{"formula": "rhombohedral Zr5C2N3", "sg": "R-3m", "case": "-0.75% (0001) biaxial strain", "xc": "DFT-PBE", "cell parameter a [angstrom]": 3.262, "c [angstrom]": 40.37, "ρ [g/cm³]": 6.993, "nearest-neighbor distance averaged over all atoms [angstrom]": 2.301, "minimum distance from N to its nearest neighbors [angstrom]": 2.286, "longest N–neighbour distance in the first coordination sphere [angstrom]": 2.345}
{"formula": "monoclinic Al6AsP2Sb3", "sg": "Cm", "case": "uniaxial strain ε = +1.6% along [001]", "xc": "DFT-PBE", "cell parameter a [angstrom]": 7.227, "lattice constant b [angstrom]": 12.44, "c [angstrom]": 7.365, "ρ [g/cm³]": 3.544, "nearest-neighbor distance averaged over all atoms [angstrom]": 2.493, "minimum distance from P to its nearest neighbors [angstrom]": 2.412}
{"formula": "tetragonal Ga2MoO6", "sg": "P4_2/mnm", "xc": "DFT-PBE", "cell parameter a [angstrom]": 4.643, "c [angstrom]": 8.942, "ρ [g/cm³]": 5.710, "nearest-neighbor distance averaged over all atoms [angstrom]": 1.937}
{"formula": "wolframite-type NiWO4", "case": "ISPIN = 1", "xc": "DFT-r2SCAN", "cell parameter a [angstrom]": 4.518, "lattice constant b [angstrom]": 5.582, "c [angstrom]": 4.898, "ρ [g/cm³]": 8.241, "nearest-neighbor distance averaged over all atoms [angstrom]": 1.887, "measured": "NiWO4 (monoclinic wolframite, P2/c): a = 4.599, c = 4.907 Å (diffraction, on the paper's own axes)"}